{"compound": "LaNiRuGe2", "space_group": "F222", "method": "r²SCAN", "V/N [Å³/atom]": 18.1}
{"compound": "ZrTa3Al2C2", "space_group": "P3m1", "method": "GGA-PBEsol", "V/N [Å³/atom]": 14.7}
{"compound": "Pb2Ba", "space_group": "Pnma", "method": "r²SCAN+SOC", "V/N [Å³/atom]": 38.3}
{"compound": "BiSnAg", "space_group": "I4mm", "method": "r²SCAN", "V/N [Å³/atom]": 25.5}
{"compound": "Pb2BeMgP4", "space_group": "I-4", "method": "PET-OMat-S (machine-learned potential)", "V/N [Å³/atom]": 23.9}
{"compound": "Heusler InAg2Tm", "method": "GGA-PBEsol", "V/N [Å³/atom]": 20.5, "observed": "volume = 20.24 Å³/atom (diffraction)"}
{"compound": "Mg2Al3GaTe8", "space_group": "C2", "method": "HSE06", "V/N [Å³/atom]": 32.7}
{"compound": "Sc6AsP2Sb2Bi", "space_group": "C2/m", "method": "PET-MAD-S 1.6 (machine-learned potential)", "V/N [Å³/atom]": 22.5}
{"compound": "SnSSe", "space_group": "Pccm", "method": "LDA", "V/N [Å³/atom]": 27.6}
{"compound": "CoCrMn7", "space_group": "Fmm2", "method": "MACE-MPA-0 (machine-learned potential)", "V/N [Å³/atom]": 11.2}
{"compound": "ZrCaSiGeO7", "space_group": "P1", "method": "r²SCAN", "V/N [Å³/atom]": 13.0}
{"compound": "Zn3Hg3Se3STe2", "space_group": "Cm", "method": "Stillinger-Weber (force field)", "V/N [Å³/atom]": 26.7}
{"compound": "ordered Zn0.75Hg0.25S0.25Se0.25Te0.5", "space_group": "Fmm2", "method": "Stillinger-Weber (force field)", "V/N [Å³/atom]": 26.0}
{"compound": "ordered Mg0.4Cd0.4Zn0.2S0.6Se0.4", "space_group": "Cm", "method": "GGA-PBEsol", "V/N [Å³/atom]": 23.9}
{"compound": "LaPtSiGe", "space_group": "Amm2", "method": "GGA-PBEsol", "V/N [Å³/atom]": 19.9}
{"compound": "MnLiF4", "space_group": "P21/c", "method": "GGA-PBEsol", "V/N [Å³/atom]": 11.0}
{"compound": "MoPt3", "space_group": "P63/mmc", "method": "GGA-PBEsol", "V/N [Å³/atom]": 15.0}
{"compound": "LaB2", "space_group": "P6/mmm", "method": "r²SCAN", "V/N [Å³/atom]": 13.8}
{"compound": "MoWIr2Rh6Ni6", "space_group": "I-42m", "method": "MACE-MPA-0 (machine-learned potential)", "V/N [Å³/atom]": 13.3}
{"compound": "NbTa2Hf4C7", "space_group": "C2/m", "method": "rev-vdW-DF2", "V/N [Å³/atom]": 11.8}
{"compound": "GaAlInNAs2", "space_group": "P1", "method": "GGA-PBEsol", "V/N [Å³/atom]": 19.7}
{"compound": "Pb3Se2Br2", "space_group": "P-1", "method": "r²SCAN", "V/N [Å³/atom]": 35.1}
{"compound": "AlNi3", "space_group": "Pmmn", "method": "EAM (force field)", "V/N [Å³/atom]": 11.0}
{"compound": "SnInPd2Ni4", "space_group": "Amm2", "method": "r²SCAN", "V/N [Å³/atom]": 13.8}